Computed values

Within LDA, As2Sr2CaCu2O8 [I4/mmm] is found to have a ΔHf of -1.97 eV per atom.
As measured, PbS (galena, Fm-3m) has a bulk modulus of 59.3 GPa (single crystal, 298 K, from single-crystal elastic constants). PbS [P6_3/mmc] (started as NiAs type) was studied in r2SCAN+rVV10, where its bulk elastic modulus equals 59 GPa.
Within PET-OMat-S (machine-learned potential), CoSc2SiAs4 [P-6m2] is found to have a ΔHf of -0.12 eV per atom.
Within PBEsol, ordered Ge0.5Si2.5N4 [Pm] is found to have an atomic volume of 10.8 Å³ per atom.
Al4Ga3As7 [R3m] was studied in PBE, where its effective mass of electrons equals 0.06 m0.
SnTiSr2O6 [P4/mmm] was studied in PBEsol (remark: doubtful), where its effective mass of electrons equals 0.64 m0.
Cd4SSe2Te [P3m1] was studied in PBEsol, where its bulk elastic modulus equals 50 GPa.
Within PET-OMat-S (machine-learned potential), GaAuSe2 [P-3m1] is found to have an atomic volume of 21.1 Å³ per atom.
Within BLYP, a two-dimensional (2D) nanosheet of MoS2 (+2.4% biaxial strain in its plane) is found to have a calculated smallest valence-to-conduction band gap at the same k-point of 1.266 eV.
Within r2SCAN, NbAlC2 [P6_3mc] is found to have an atomic volume of 13.1 Å³ per atom.
Within r2SCAN+rVV10, FeOsLi2N6 [R-3] (at 16 GPa) is found to have a DOS near EF (about ±0.2 eV) of 0.554 states/eV per atom and a largest local spin magnetic moment μ_spin of 0.000 μB.
Al2GaP2As [Cm] was studied in PET-OMat-S (machine-learned potential), where its lowest optical-branch frequency at the BZ center (negative for an imaginary mode) equals 74.65 cm⁻¹.
In the lab, unstrained CrSBr (orthorhombic layered van der Waals, Pmmn) shows a saturation moment per atom of 0.9167 μB (single crystal, in a saturating field, magnetization). Within rSCAN, CrSBr [Pmmn] (+1.6% uniaxial strain along [001], other dimensions held) is found to have a magnetic moment of 1.00 μB per atom.
NaCl-type LiI was studied in LDA, where its direction-averaged hole mass mh (harmonic mean) equals 0.717 m0.
Within PBEsol, CdZnSi2O6 [Cm] (+1.5% biaxial strain in the (010) plane) is found to have a unit cell dimension a of 11.70 Å, a b of 2.810 Å, a cell parameter along the c axis of 6.058 Å, a volumetric mass density of 5.575 g/cc, a mean nearest-neighbour distance of 1.843 Å and a shortest Zn–neighbor distance in the first coordination shell of 1.947 Å.
Experiment gives Mg3P2 (Ia-3) a formation enthalpy of -464.6 kJ/mol (298 K, relative to white phosphorus). Within PBE+D3(BJ), cubic Mg3P2 (remark: doubtful: it includes the strain energy of another functional's geometry) is found to have a ΔHf of -0.66 eV per atom.
low cristobalite (SiO2) was studied in PBEsol, where its energy difference ΔE with respect to the P6322 phase equals -34.50 meV atom⁻¹.
Measurements on ZnF2 (P42/mnm) at ambient pressure find a band gap of 7.0 eV. Within HSE06, rutile ZnF2 (at 2.5 GPa) is found to have a calculated smallest valence-to-conduction band gap at the same k-point of 6.094 eV.
NbMnCl6 [P-31m] was studied in MACE-MPA-0 (machine-learned potential) (remark: doubtful: it includes the strain energy of another functional's geometry), where its ΔHf equals -1.28 eV per atom.
Mg2HfZrO6 [P4/mmm] was studied in PBEsol, where its ΔHf equals -2.59 eV per atom.
Zr2PbBaO6 [P4/mmm] was studied in PBEsol (remark: without LO-TO splitting), where its highest phonon wavenumber at q = 0 (without LO–TO splitting) equals 740 cm⁻¹.
Within PBE, InAgZr2O6 [I-42m] (on the lattice of InAgTi2O6) is found to have an effective mass of electrons of 0.34 m0.
Measurements on AuZn (Pm-3m) find a volume of 16.23 Å³/atom (diffraction). Within PBEsol, AuZn [Fd-3m] is found to have an atomic volume of 15.6 Å³ per atom.
Within PBEsol, Sn2CuAu [P-3m1] (-1.2% uniaxial strain along [0001]) is found to have a lowest optical-branch frequency at the BZ center (negative for an imaginary mode) of 82.50 cm⁻¹.